| Compound | Space group | System | measured | Functional | Result |
|---|---|---|---|---|---|
| thallium(I) orthovanadate | Imm2, orthorhombic | - | - | hybrid DFT (HSE06) | theoretical electronic band gap 3.1 eV |
| ErNb4C5 | I4/m | - | - | r2SCAN with the coupling to phonons | Sommerfeld constant γ from r2SCAN 13.19 mJ/(mol K²) |
| ScTiCo6 | Fm-3m, cubic | - | - | DFT (r2SCAN) | maximum local magnetic moment 1.45 μ_B; magnetization 0.79 T; absolute spin polarisation at the Fermi level 85 % |
| La2SiO4Te | Pbcm, orthorhombic | - | - | DFT (r2SCAN) | formation energy per atom -3.2 eV atom⁻¹ |
| InAlSe3 | R3m, rhombohedral | - | - | at 0 K, r2SCAN | largest clamped electro-optic coefficient 6.27 pm/V; largest n³r at constant strain 78.9 pm/V; maximum ratio of clamped n³r to the dielectric constant in the field direction 12.27 pm/V |
| RbAg5Se3 | P4/nbm | element: Rb | - | r2SCAN+rVV10 | minimum r2SCAN+vdW frequency of the Γ-point optical and cell-doubling zone-boundary phonons -10 cm-1 |
| LiB5C | P212121, orthorhombic | - | - | r2SCAN+rVV10 | theoretical Kane energy at the minimum direct band gap 0.00 eV |
| orthorhombic iron disulfide | - | temperature: 600, doping: 21 | - | DFT (r2SCAN) | conductivity effective mass m*_c at 600 K for an electron concentration of 10²¹ cm⁻³ 1.42 m₀; Fermi surface complexity factor at an electron concentration of 10²¹ cm⁻³ and 600 K 10.6; ratio of the maximum n-type power factor along the best axis to the worst-axis power factor at the same carrier concentration and 600 K 1.5; p-type Fermi surface complexity factor N_v*K* (10²¹ cm⁻³, 600 K) 4.6; p-type PF_best/PF_worst at 600 K and the optimal doping for the best axis 1.7 |
| Cs2Nb3ReO12 | R3m, rhombohedral | - | - | DFT (r2SCAN) | net spin moment 0.0 Bohr magnetons per atom |
| Ba4Ir4B3 | Cm, monoclinic | - | - | DFT (r2SCAN) | D_calc 9.41 g cm⁻³; cohesive energy (E_coh) 5.44 eV atom⁻¹; N(E_F) 0.373 per eV per atom |
| KBeSb | P4/nmm, tetragonal | - | - | hybrid DFT (HSE06) | volume per atom 26 Å3/atom |
| Pb3Te2Se | P-3m1 | - | - | r2SCAN+rVV10 | formation energy per atom -0.5 eV atom⁻¹ |
| SrAl2O4 | P21 | - | optical gap 6.5 eV (onset of fundamental absorption in VUV spectra) | hybrid DFT (HSE06) | theoretical smallest direct band-gap energy E_g,dir 6.04 eV |
| lithium disilicate | Ccc2, orthorhombic | - | - | r2SCAN+rVV10 | ε(0) 5 |
| PdTa2Se6 | C2/m, monoclinic | - | - | r2SCAN+rVV10 | D_calc 7.79 g cm⁻³; signed distance to the hull of all other phases (positive above) -14 meV atom⁻¹; cohesive energy (E_coh) 4.93 eV atom⁻¹; N(E_F) 0.14 per eV per atom |
| Cs2K5O2I3 | I4/mmm, tetragonal | - | - | r2SCAN+rVV10 | ε(0) 7 |
| KAs4O6Cl | P6/mmm, hexagonal | - | - | rev-vdW-DF2 | D_calc 3.65 g cm⁻³; signed distance to the hull of all other phases (positive above) -11 meV atom⁻¹ |
| L12 MgAg3 | Pm-3m | - | - | isotropic Eliashberg theory in PBEsol | superconducting T_c within the isotropic approximation to Eliashberg theory 0.0 K |
| copper iron sulfide | I-42d, tetragonal | - | - | mBJ | theoretical difference between the lowest direct gap and the fundamental band gap in mBJ 0.13 eV |
| MgIrSb | F-43m, cubic | - | - | r2SCAN, from the optical spectrum | free-carrier plasma energy 6.51 eV |
| ThRu3Si2 | P6/mmm, hexagonal | - | - | DFT-PBE | net spin moment 0.0 Bohr magnetons per atom |
| LiPtBi | F-43m | - | - | PBEsol with the coupling to phonons | Sommerfeld constant γ 5.44 mJ/(mol K²) |
| LiMgPtSi | F-43m | - | - | DFT (r2SCAN) | formation energy per atom -0.7 eV atom⁻¹ |
| Si2PS3 | P2/m, monoclinic | - | - | the Bethe-Salpeter equation (on r2SCAN's bands) | lowest singlet exciton binding energy from the Bethe–Salpeter equation 0.357 eV; E(first non-dark singlet) − E(S_1) 296 meV; E(S_1) − E(T_1) 33.3 meV |